Within HSEsol, tetragonal U3Si is found to have a U spin moment of 1.20 Bohr magnetons.
UB4 (space group P4/mbm) was studied in HSEsol, where its U spin moment equals 1.83 Bohr magnetons.
Within LAK, UAs2 (space group P4/nmm) is found to have a U spin moment of 2.13 Bohr magnetons. Experiment gives it an ordered moment of 1.61 μB (for U).
cubic UO2 was studied in BEEF-vdW, where its U spin moment equals 1.77 Bohr magnetons. As measured, UO2 (Fm-3m) has an ordered moment of 1.8 μB (fluorite, for U, 0 K).